Simulation summary

crystal & space group & case & theory & result & measured \\
\hline
ZnSiN2 & I-42d & at 10 GPa & HSE06 & calculated min. direct gap 4.830 eV & - \\
Mg₂Cd₃Se₅ & No. 166 & same cell size and shape as Mg₂Cd₃S₅ & HSE06 & calculated min. direct gap 1.702 eV & - \\
Rb2ZnF4 & I4/mmm & on the lattice of Rb2CdF4 & HSEsol & calculated min. direct gap 7.199 eV & - \\
MgCd2ZnSe4 & Pm & at 0.5 GPa & HSE06 & calculated min. direct gap 2.111 eV & - \\
K₆O₂Te & No. 162 & same cell size and shape as K₆O₂Se & DD-r2SCANH+SOC & calculated min. direct gap 3.420 eV & - \\
Ag2Ga2GeO6 & C2/m & at 9 GPa & PBEsol & calculated min. direct gap 1.158 eV & - \\
AuGeAs & No. 160 & - & r2SCAN0 & calculated min. direct gap 2.770 eV & - \\
SrBi2O6 & P-31m & +4.5% biaxial strain in the (10-10) plane & r2SCAN+SOC & calculated min. direct gap 1.857 eV & - \\
cubic BaSi₂ & - & (001)-plane biaxial strain: +1.2% & HSE06 & calculated min. direct gap 0.377 eV; E_strain 2.240 meV per atom; average in-plane stress (tensile positive) 1.212 GPa & BaSi2 (Pnma): smallest direct gap 1.39 eV (film, 500 nm, 295 K, direct absorption edge from photocurrent spectrum) \\
RbNa2CuO2 & I4/mmm & on the lattice of CsNa2CuO2 & DSH & calculated min. direct gap 5.826 eV & - \\
MgCdZn₃Se₅ & No. 160 & - & HISS+SOC & calculated min. direct gap 2.379 eV & - \\
Ga₂AlPAs₂ & No. 156 & - & SCAN & calculated min. direct gap 1.310 eV & - \\